Computed values

formula; symmetry; case; functional; remark; result; measured
As2 Pd2 Sr1; #139; -; r2SCAN; -; near-Fermi-level density of states (DOS, window half-width ≈ 0.2 eV) 0.368 states/eV per atom; -
Nb4 Se8 V1; #194; selenium-site sulfur (S_{Se}) (3-fold site), 1 out of 16; r2SCAN; -; substitution energy E_sub -0.4 eV; -
graphite (C); #194; 2D slab, 3-layer stack; PW91; doubtful; work function 4.3 eV; C (graphene, P63/mmc): work function 4.39 eV (monolayer, threshold X-PEEM)
Au1 Cu1 Na6 O4; #65; -; AM05; doubtful; directionally averaged hole effective mass (harmonic mean) 6.830 m_e; -
Bi5 Sb1 Te9; #8; 2D slab, 2-layer stack; PBE0@PBE; -; calculated Eg (direct) 1.436 eV; -
ordered W0.6Mo0.4; #69; tungsten-site niobium (Nb_{W}) (next to 2 Mo and 6 W), doped with 8.33% niobium; r2SCAN; -; "lattice constant a 3.166 angstrom; length of lattice vector b 4.481 angstrom; lattice parameter c 22.39 angstrom; average distance from the dopant site to its 8 nearest neighbors 2.753 angstrom; volumetric strain based on volume per atom 0.500 %"; -
4H-SiC; P63mc; (10-10) surface, 8.0 Å film, hydrogen-capped; PBE+D3(BJ); -; electron affinity χ 2.3 eV; -
In3 N6 Sc2 Y1; #12; (100) surface, 13.9 Å thick; PBEsol; -; electron affinity χ 3.0 eV; -
CoNi3Al4; Im-3m; -; PBEsol; -; lattice constant a 5.710 angstrom; -
As2 Ga3 N1; #156; (11-20) surface, 7.4 Å thick; LDA; -; electron affinity χ 4.5 eV; -
A-type Lu2O3; #164; (0001) surface, 11.5 Å thick; r2SCAN; -; calculated Eg (direct) 4.612 eV; bulk Lu2O3 (cubic, Ia-3): band gap 5.8 eV
ordered SnSe0.5S1.5; -; neutral vacant sulfur site (Va_{S}) in a sheet, cell size N_atoms = 36; HSE06; doubtful; electron affinity χ 5.1 eV; -